Compound, Space group, Case, Functional, Remark, Mean atomic volume [Å³/atom], experiment
monoclinic titanium vanadium tantalum carbide TiV2TaC4, "P2/m, no. 10", -, PET-OMat-S (machine-learned potential), -, 10, -
orthorhombic AlKO2, -, -1.6% (001) biaxial strain, DFT-LDA, -, 13, "unstrained AlKO2 (Pbca): volume = 14.35 Å³/atom (300 K, diffraction)"
rhombohedral B13C2, "R-3m, no. 166", -, DFT (PBEsol), -, 7, -
orthorhombic strontium zirconium oxide Sr4Zr4O11, "Amm2, no. 38", -, r2SCAN meta-GGA, -, 15, -
orthorhombic Fe-Pt-Ni compound FePt2Ni, "Pmmm, no. 47", -, PET-OMat-S (machine-learned potential), -, 13, -
orthorhombic AtIBr2, "Cmc2_1, no. 36", 4 GPa, rVV10, -, 33, -
C5BCl2MnO5, Fdd2, at 1 GPa, rVV10, -, 15, "C5BCl2MnO5 (Fdd2) at ambient pressure: volume = 17.30 Å³/atom (173 K, diffraction)"
cubic calcium boride CaB6, "Pm-3m, no. 221", -, r²SCAN+D3(BJ), -, 10, volume = 10.21 Å³/atom (diffraction)
tetragonal VHgC4N4S4, "I-4, no. 82", -, DFT (PBEsol), -, 24, -
Ag2Al, Pmmn, -1.5% biaxial strain in the (001) plane, DFT-LDA, -, 15, -
Ti5MoFe6, Immm, +2.4% uniaxial strain along [100], SevenNet-0 (machine-learned potential), doubtful: it relaxed to a cell whose proportions differ from the given one's by over 8%, 13, -
C16H20S2, P-1, at 4 GPa, PBEsol+D3(BJ), -, 7, -
tetragonal strontium ruthenium oxide Sr2RuO4, "I4/mmm, no. 139", 15 GPa, SOGGA, -, 12, "Sr2RuO4 (I4/mmm) at ambient pressure: volume = 13.63 Å³/atom (295 K, diffraction)"
triclinic GaAl5N5As, "P1, no. 1", -1.2% (001) biaxial strain, r²SCAN+D3(BJ)-ATM, -, 12, -
cubic hafnium oxide HfO2, "Pa-3, no. 205", -, DFT (PBEsol), doubtful: two programs disagree under PBEsol, 11, HfO2 (P21/c): volume = 11.53 Å³/atom (diffraction)
NaInSe2, I-42d, -, HSE06 hybrid DFT, -, 31, NaInSe2 (R-3m): volume = 23.79 Å³/atom (diffraction)
tetragonal Cd2OSe, "I-42d, no. 122", 2 GPa, HSE06 hybrid DFT, -, 21, -
Ga2SeS, R3m, R3m order with 50% unlike pairs, MACE-MPA-0+D3(BJ) (machine-learned potential), -, 24, -
wurtzite-stannite CdCu2GeS4, -, -1% (010) biaxial strain, DFT (PBEsol), -, 19, unstrained CdCu2GeS4 (Pmn21): volume = 19.85 Å³/atom (diffraction)
hexagonal manganese silicide Mn5Si3, "P6_3/mcm, no. 193", +1% (0001) biaxial strain, PET-MAD-S 1.6 (machine-learned potential), -, 11, unstrained Mn5Si3 (P63/mcm): volume = 12.44 Å³/atom (diffraction)
tetragonal lanthanum cobalt germanide LaCoGe3, "I4mm, no. 107", -2% (001) biaxial strain, DFT (PBEsol), -, 18, unstrained LaCoGe3 (I4mm): volume = 18.67 Å³/atom (diffraction)
hexagonal titanium tantalum carbide Ti2TaC, "P6_3/mmc, no. 194", -, optB88-vdW, -, 14, -
Cs3RbO8, C2, -, r2SCAN meta-GGA, -, 22, -
tetragonal MnAg2Sr2O2Se2, "I4/mmm, no. 139", -, r2SCAN meta-GGA, -, 19, -